Simulation summary

Calculations on CdPbF6 [R-3] (P = 6 GPa) with r²SCAN+rVV10 yield an atomic volume of 13.2 Å³ per atom.

With r2SCAN, we obtain for Gd3SbO3 [C2/m] (P = 20 GPa) (remark: not the ground state) an atomic volume of 16.3 Å³ per atom. Measurements on Gd3SbO3 (C2/m) at ambient pressure find a volume of 19.30 Å³/atom (293 K, diffraction).

With SevenNet-0 (machine-learned potential), we obtain for Ga2CrTeO8 [Cmmm] (+2.4% biaxial strain parallel to (001)) an atomic volume of 11.1 Å³ per atom.

With r2SCAN, we obtain for In4AlP4As [R3m] (+2% biaxial strain parallel to (11-20)) an atomic volume of 25.8 Å³ per atom.